Simulation summary

compound & space group & system & theory & remark & result & experimental value \\
\hline
Ni$_6$GaBi & Pmm2, no. 25 & - & DFT-LDA & - & formation energy -0.02 eV/atom & - \\
ScBN$_2$ & P3m1, no. 156 & under an applied pressure of 4 GPa & GGA-PBEsol & - & theoretical band gap 1.81 eV & - \\
InAl$_2$As$_3$ & Cmc2$_1$, no. 36 & - & GGA-PBE & - & shear modulus (Hill average) 33.60 GPa; Young's modulus (Hill average) 85.13 GPa; Poisson's ratio (Hill average) 0.267; Vickers hardness (empirical estimate) 5.074 GPa; longitudinal speed of sound in a polycrystal 4.955 km/s & - \\
Cd$_2$ZnSSe$_2$ & I$\bar{4}$m2, no. 119 & - & MACE-MPA-0 (machine-learned potential) & - & lowest optical phonon at the zone centre (negative if imaginary) 46.29 cm⁻¹ & - \\
CaHfPt$_2$ & Amm2, no. 38 & - & PET-OMAD-S (machine-learned potential) & without LO-TO splitting & highest zone-center phonon 251 cm-1 & - \\
SnNb$_2$S$_6$ & P$\bar{3}$m1, no. 164 & using the SnPt$_2$S$_6$ cell parameters & rev-vdW-DF2 & - & density of states within about 0.2 eV of the Fermi level 0.619 states/eV per atom & - \\
CdSn$_4$S$_2$Te$_3$ & I4mm, no. 107 & - & r²SCAN & - & volume 29.0 Å³/atom & - \\
CaCu5-type LaCo5 & P6/mmm & +2.4% biaxial strain in the (11-20) plane, other dimensions held & GGA-PBEsol & - & mean distance to the nearest neighbour 2.512 Å; shortest distance from Co to its first shell of neighbours 2.439 Å; longest distance from Co to its first shell of neighbours 2.543 Å & - \\
hexagonal cadmium selenide & - & - & AM05 & - & elastic constant C33 77.69 GPa; elastic constant C44 12.75 GPa; Poisson's ratio (Hill average) 0.360; longitudinal speed of sound in a polycrystal 3.564 km/s; transverse speed of sound in a polycrystal 1.667 km/s; elastic Debye temperature 181.8 K & C33 83.6 GPa (single crystal, 298 K), C44 13.4 GPa (hexagonal, single crystal, 298 K), Poisson's ratio 0.37, longitudinal speed of sound 3.68 km/s (polycrystal, 295 K, ultrasonic pulse-echo), transverse speed of sound 1540 m/s (hexagonal, class 6mm, piezoelectrically stiffened shear mode v4D), Debye temperature 180 K \\
PbSnSeTe & R3m, no. 160 & under an applied pressure of 1 GPa & GGA-PBE & - & volume 31.2 Å³/atom & - \\
Ti4Mo2CN & P-3m1 & - & r²SCAN & - & formation energy -0.69 eV/atom & - \\
Hf$_3$NbO$_8$ & P$\bar{4}$m2, no. 115 & biaxial ε$_∥$ = +2%, (001) plane & GGA-PBEsol & doubtful: the average over energy may be far from the value at the Fermi level itself, and can even change the other way & density of states within about 0.4 eV of the Fermi level 0.253 states/eV per atom & - \\